AgIn (Pm-3m) by DFT (r2SCAN) -> magnetization M 0.00 Bohr magnetons per atom
A15 Ti3Pt by DFT (r2SCAN) -> average volume per atom 15.9 Å3/atom; vs observed: volume = 15.91 Å³/atom (diffraction)
ordered TlTe0.5S1.5 (Pnma) by r²SCAN+rVV10 -> magnetization M 0.00 Bohr magnetons per atom
2H-SnS2 by hybrid DFT (HSE06) -> calculated minimum direct band gap 2.61 eV; vs observed: smallest direct gap = 2.88 eV (optical measurement)
(100)-oriented rock-salt ZrN surface by DFT (r2SCAN) -> r²SCAN adsorption energy E_ads of molecularly adsorbed H2 -0.14 eV
Sr8Zr7VO24 (P-1) by r²SCAN0 -> average volume per atom 13.4 Å3/atom
HoCoC (P42/mmc), (102) surface by DFT (r2SCAN) -> WF 3.60 eV
CaZn2As2 (P-3m1) by r²SCAN+rVV10 -> formation energy from the elements -0.80 eV atom⁻¹
Fe5Ni4 (I4/mmm) by DFT (r2SCAN) -> shear modulus G 72 GPa, Young's modulus 193 GPa
Ti8C7 (Fm-3m) by DFT (r2SCAN) -> shear modulus G 177 GPa, Young's modulus 426 GPa
Th2Pd (I4/mcm) by DFT (r2SCAN) -> shear modulus G 21 GPa, Young's modulus 58 GPa
NaNiIO6 (P312) by r²SCAN+U+rVV10, without spin-orbit coupling, averaged at 300 K, over all directions -> ⟨mh*⟩ 6.08 m_e
CsSmGeS4 (P2_12_12_1) by DFT (r2SCAN) -> shear modulus G 13 GPa, Young's modulus 32 GPa
monoclinic GaTe, copper in an interstitial position (Cu(i)) by the study of a defect (r²SCAN+rVV10, against HSE06's band edges) -> energy of formation of the defect with the Fermi energy at the gap centre, in the growth limit that favours it 1.53 eV, interstitial E_f at EF = Eg/2 (elemental chemical potential) 1.52 eV
LaY3O6 (Ia-3) by hybrid DFT (HSE06) -> calculated VBM–CBM gap 5.51 eV
Au3In20CrSe32 (Fmm2) by r²SCAN+rVV10 -> bulk modulus K 32 GPa
CdZnGe2As4 (I-4) by hybrid DFT (HSE06) -> formation energy from the elements -0.17 eV atom⁻¹
Ba3Sn2 (P4/mbm) by DFT (r2SCAN) -> calculated density 4.99 g/cc, energy relative to competing phases 94 meV per atom, cohesive energy 3.24 eV atom⁻¹, total DOS at the Fermi energy 1.00 per eV per atom
HfTi4N4 (I4/m) by DFT (r2SCAN) -> degree of elongation of the equilibrium particle shape 1, Wulff shape flatness 1.016, dominant facet family's share of the equilibrium crystal shape (ECS) area 66 %, mean surface energy of the equilibrium morphology 1.60 J/m², formation energy of a 5 nm nanoparticle -1.601 eV atom⁻¹, sphericity (Wulff construction) 0.81
Ba3SrTa2O9 (P6_3/mmc) by DFT (r2SCAN) -> formation energy from the elements -3.26 eV atom⁻¹
Nb3SeS3 (P2_1/m) by DFT (r2SCAN) -> bulk modulus K 90 GPa
Fe6Ge5 (C2/m) by DFT (r2SCAN) -> formation energy from the elements 0.05 eV atom⁻¹
CaTi2O5 (Pmmn) by HSE06 with spin-orbit coupling where it matters, at 300 K -> electron density-of-states effective mass (HSE06) 1.93 m_e
CuMgInTe3 (Cm) by hybrid DFT (HSE06) -> magnetization M 0.00 Bohr magnetons per atom